Calculated properties

1. Ga₂Zr₂Ti in P4/mbm, #127: PBEsol K0 123 GPa
2. HgCu₂SiS₄ in I-42m, #121: r2SCAN K0 81 GPa
3. CdZn₂Co₂La₄ in P2/m, #10: MACE-MPA-0 (machine-learned potential) K0 45 GPa
4. GaAlIn4P3Sb3 in Pmm2: PET-MAD-S 1.6 (machine-learned potential) K0 55 GPa
5. CoCr₆Mn₂ in Immm, #71: MEAM (force field) (remark: doubtful: it relaxed to a cell whose proportions differ from the given one's by over 8%) K0 170 GPa
6. TiHf₅N₅ in C2/m, #12: PET-OMAD-S (machine-learned potential) K0 226 GPa
7. TiN: GFN1-xTB (tight binding) K0 235 GPa [expt.: bulk modulus = 325 GPa (cubic)]
8. Ru2TaVO8 in Imm2: PBEsol K0 268 GPa
9. PdNi₃Co₁₂ in P-6m2, #187: PET-OMat-S (machine-learned potential) K0 170 GPa
10. MoO₃ in P4/nmm, #129: PET-OMAD-S (machine-learned potential) K0 105 GPa
11. AlFeMnB₂ in C2/m, #12: SevenNet-l3i5 (machine-learned potential) K0 204 GPa
12. Pb₂GeBr₆ in P-31m, #162: r²SCAN+rVV10 K0 17 GPa
13. CoGe in R-3m, #166: PBEsol K0 174 GPa
14. Ga₄In₄As₅Sb₃ in Amm2, #38: MACE-MPA-0 (machine-learned potential) K0 49 GPa
15. InBaP in Pnma, #62: SevenNet-0 (machine-learned potential) K0 34 GPa
16. Sc4Zr3TiCo8 in Pm-3m: SevenNet-0 (machine-learned potential) K0 142 GPa
17. K₄H₃F in I4/mmm, #139: PBEsol K0 18 GPa
18. Al₄PtRh₃ in P4/mmm, #123: PBEsol K0 209 GPa
19. Ag₄SiCO₆ in Pm, #6: SevenNet-0 (machine-learned potential) K0 53 GPa
20. TaV5CrGa in Pmm2: r2SCAN K0 196 GPa
21. NbTaAl₂O₈ in Cm, #8: PBEsol K0 190 GPa
22. CoSi in R-3m, #166: r2SCAN K0 219 GPa [expt.: CoSi (P213): bulk modulus = 207 GPa]
23. GaHg₂AgS₄ in I-42m, #121: r2SCAN K0 63 GPa
24. Al₃Ga₃In₂N₈ in R3m, #160: SevenNet-l3i5 (machine-learned potential) K0 222 GPa
25. EuZnAl3 in F222: PBEsol K0 65 GPa
26. Cu₄Ag₄Pt₃Ru₃ in P-1, #2: SevenNet-l3i5 (machine-learned potential) K0 151 GPa
27. InAlSc₄N₆ in Cmmm, #65: HSE06 K0 215 GPa
28. Rb2In2As2O in C2/m: MACE-MPA-0+D3(BJ) (machine-learned potential) K0 33 GPa
29. CoRh₄Ir₅ in P4/mmm, #123: PET-OMat-S (machine-learned potential) K0 282 GPa
30. CrSeI in Pmmn, #59: rVV10 K0 30 GPa
31. ZrCs₂Cl₄Br₂ in C2/m, #12: PBEsol K0 12 GPa
32. AlInCu₂Te₄ in I-4, #82: PBEsol K0 54 GPa